Computed values

Hg$_{11}$Ga$_{4}$P$_{4}$Cl$_{16}$ (space group C2/m, no. 12) was studied in r2SCAN+rVV10, where its electron density-of-states effective mass equals 0.55 mₑ, its N$_{C}$ (300 K) equals 1e+19 cm^-3, its energy offset of the second conduction band from the first equals 0.06 eV, its hole mass equals 6.1 mₑ, its hole DOS effective mass equals 6.1 mₑ and its N$_{v}$ at 300 K equals 3.8e+20 cm^-3. Within r2SCAN, SrPdGa6 (space group P4/mmm) is found to have a magnitude of e²qQ/h at the Pd site of 24.1 MHz and a highest-frequency Pd NQR line of 7.23 MHz. Within r2SCAN, Rb$_{2}$KPu$_{3}$O$_{12}$ (space group R-3m, no. 166) is found to have a hole effective mass in the ab plane of 5.2 mₑ and a hole effective mass along c of 5.4 mₑ. Within r2SCAN+rVV10, FeSbO2At (space group P21/m) is found to have a volume of 21.6 Å³/atom. orthorhombic CsGdCdO3 (space group No. 63) was studied in r2SCAN shifted to the HSE06 gap, where its threshold energy for direct absorption of 1 per micrometer equals 3.81 eV, its theoretical optical absorption onset relative to E$_{g}$ equals 0.29 eV, its threshold energy for direct absorption of 10 per micrometer equals 4.74 eV, its absorption coefficient at 589 nm from direct transitions equals 0.00 per μm and its limiting efficiency of a 0.5-micrometre-thick solar cell based on the direct absorption spectrum equals 0.3 %. Within r2SCAN, Sc$_{3}$SiN$_{2}$ (space group P6$_{3}$/mmc, no. 194) is found to have a spectral reflectance R(λ) at 450 nm of 43 %, a spectral reflectance R(λ) at 550 nm of 45 %, a spectral reflectance R(λ) at 633 nm of 49 % and a spectral reflectance R(λ) at 650 nm of 51 %. Within r2SCAN+rVV10, Sn$_{3}$AsTe$_{2}$ (space group C2/c, no. 15) is found to have an average Bader volume per Sn atom of 24.4 Å^3, an average Bader volume per As atom of 28.1 Å^3 and an average Bader volume per Te atom of 35.3 Å^3. Within r2SCAN, Sc$_{5}$Pd$_{6}$Ga (space group Immm, no. 71) is found to have a ρλ along the worst axis of 15.7 ×10⁻¹⁶ Ω m². C$_{15}$H$_{10}$ClFO$_{3}$S (space group P-1, no. 2) was studied in HSE06, where its theoretical E$_{gap}$ equals 4.21 eV. Within r2SCAN, CrCo5P (space group P4/mmm) is found to have an interband ε$_{2}$ at 3 eV of 17 and an interband ε$_{2}$ at 5 eV of 6.5. MgZnSi2O6 (space group Pbca) was studied in r2SCAN, where its a-axis hole effective mass equals 5.9 mₑ, its hole effective mass along c equals 7.0 mₑ and its m*$_{h}$,b equals 19 mₑ. Within r2SCAN, CaAl (space group Cmcm) is found to have a Re(ε) at 633 nm of -7.9 and an imaginary permittivity ε″ at 633 nm of 14. Y$_{4}$Rh$_{7}$Si$_{6}$ (space group Im-3m, no. 229) was studied in r2SCAN, where its mean atoms-in-molecules (AIM) charge on Y equals 1.77 e, its mean atoms-in-molecules (AIM) charge on Rh equals -0.98 e and its mean atoms-in-molecules (AIM) charge on Si equals -0.03 e. SrCuZn(PO$_{4}$)$_{2}$ (space group P-1, no. 2) was studied in HSE06, where its theoretical lowest direct bandgap equals 4.27 eV. C$_{12}$H$_{22}$Si$_{2}$ (space group P2$_{1}$/c, no. 14) was studied in r2SCAN+rVV10, where its electron density-of-states effective mass equals 7.8 mₑ, its N$_{C}$ (300 K) equals 5.5e+20 cm^-3, its energy offset of the second conduction band from the first equals 0.00 eV, its hole mass equals 5.1 mₑ, its hole DOS effective mass equals 4.3 mₑ and its N$_{v}$ at 300 K equals 2.2e+20 cm^-3. Within r2SCAN, Y$_{2}$Au$_{2}$Sn (space group P4/mbm, no. 127) is found to have a theoretical E$_{gap}$ of 0.00 eV. Within r2SCAN+U, Na3Fe(BO3)(PO4) (space group P21/m) is found to have a largest sphere-integrated spin magnetisation of 3.99 μB. Within r2SCAN, YGaSn$_{2}$ (space group I4/mmm, no. 139) is found to have an Y 4d electron count per atom (filled states) of 2.4, an yttrium 4d band centre (filled states only, Fermi level at zero) of -2.69 eV, a Ga 4s electron count per atom (filled states) of 1.4, a gallium 4s band centre (filled states only, Fermi level at zero) of -5.77 eV, a Ga 4p electron count per atom (filled states) of 1.8 and a gallium 4p band centre (filled states only, Fermi level at zero) of -3.52 eV. Mn2Al3 (space group I4/mmm) was studied in r2SCAN, where its elastic tensor component C$_{11}$ equals 243 GPa, its elastic tensor component C$_{12}$ equals 27.9 GPa, its elastic tensor component C$_{13}$ equals 68.2 GPa, its elastic tensor component C$_{33}$ equals 166 GPa, its elastic tensor component C$_{44}$ equals 65.9 GPa and its elastic tensor component C$_{66}$ equals 67.3 GPa. Within r2SCAN+rVV10, TlSnBr$_{5}$ (space group C2/c, no. 15) is found to have an average Bader volume per Tl atom of 32.9 Å^3, an average Bader volume per Sn atom of 14.9 Å^3 and an average Bader volume per Br atom of 36.7 Å^3. Within r2SCAN+rVV10, WSe6AtCl6 (space group P-1) is found to have a magnetic moment per atom of 0.00 μ_B/atom. Experimentally, MnGe0.6 (alloy, P63/mcm) has a saturation moment per atom of 1.762 μB (2 K, magnetization isotherm). Mn$_{5}$Ge$_{3}$ (space group C2/c, no. 15) was studied in r2SCAN, where its magnetic moment per atom equals 2.10 μ_B/atom. Within r2SCAN, MgPd$_{3}$Sn (space group C2/c, no. 15) is found to have a Pd 4d electron count per atom (filled states) of 9.5, a palladium 4d band centre (filled states only, Fermi level at zero) of -3.04 eV, a Sn 5s electron count per atom (filled states) of 1.4, a tin 5s band centre (filled states only, Fermi level at zero) of -8.34 eV, a Sn 5p electron count per atom (filled states) of 3.0 and a tin 5p band centre (filled states only, Fermi level at zero) of -3.81 eV. Within r2SCAN+rVV10, monoclinic NaPdBr4 (space group No. 14) is found to have a hole DOS effective mass of 9.1 mₑ, a N$_{v}$ at 300 K of 6.9e+20 cm^-3 and an energy separation to the next valence band of the same spin of 0.00 eV.